First-principles data

Calculations on the (100) surface plane of η2-AlCu (10.9 Å film) with r²SCAN yield a density of states within about 0.2 eV of the Fermi level of 0.291 states/eV per atom.
With LDA, we obtain for PdPt3SiGe3 in I4mm (remark: doubtful: it includes the strain energy of another functional's geometry) an energy of mixing from Pd4SiGe3 and Pt4SiGe3 in the I4mm structure of -1.475 meV/atom.
With LDA, we obtain for BiSbSeTe2 in R3m (remark: doubtful: it includes the strain energy of another functional's geometry) an energy of formation of -0.2 eV per atom.
Calculations on a neutral W-on-Mo antisite (site 1 of 2) in WMo3Se8 in P-6m2 (48-atom cell) with rev-vdW-DF2 yield a calculated widest gap near the Fermi level of 0.858 eV and a calculated gap between filled and empty levels of 0.858 eV.
With GGA-PBE, we obtain for ScAl2P3 in P-6m2 a lattice constant a of 3.625 Å, a lattice constant c of 9.041 Å, a density of 3.095 g/cm³, a mean distance to the nearest neighbour of 2.548 Å and a shortest distance between two atoms of 2.514 Å.
Calculations on the (11-20) surface plane of TaS in P-6m2 (8.2 Å film) with GGA-PBE yield a work function of 4.0 eV.
Calculations on a Ge substitutional on In in β-InSe (under -4.5% of biaxial strain in the (0001) plane, 1 in 16) with HSE03 (remark: doubtful) yield a net spin moment of the cell of 0.500 μB and a largest spin moment on one atom of 0.064 μB.
Calculations on the (11-20) surface plane of TaC in P63/mmc (7.4 Å film) with GGA-PBE yield a mean distance to the nearest neighbour of 2.103 Å, a distance between the film's outermost nuclei of 5.682 Å and a shortest distance between two atoms of 2.090 Å.
Calculations on Nb substituting for Re in WReO6 in P4/mmm (1 in 4) with revPBE (remark: doubtful) yield a density of states within about 0.4 eV of the Fermi level of 0.127 states/eV per atom.
Calculations on a two-dimensional (2D) nanosheet of Hf4PtS8Se2 with HSE yield a calculated band gap of 1.7 eV.
With GGA-PBEsol, we obtain for CoNiSi4 in R-3m an energy of formation of -0.5 eV per atom.
Calculations on CrAsBr in R3m with MS2 yield a largest spin moment on one atom of 2.625 μB.
Calculations on normal spinel MgIn2O4 with revPBE+D3(BJ) yield a mean electron mass of 0.26 electron masses.
With GGA-PBE, we obtain for MgSiO3 in C2/m a volume of 9 Å³ per atom. In the lab, MgSiO3 (Pbca) shows a volume of 10.39 Å³/atom (diffraction).
With TPSS, we obtain for a neutral Si monovacancy (site 1 of 2) in HfZrSi2O8 in I-4m2 (36-atom cell) a net spin moment of the cell of 4.001 μB and a largest spin moment on one atom of 0.718 μB.
Calculations on tetragonal TlInSe2 in I4/mcm with MACE-MPA-0 (machine-learned potential) yield a volume of 30 Å³ per atom. In experiments on it, the volume is 27.90 Å³/atom (diffraction).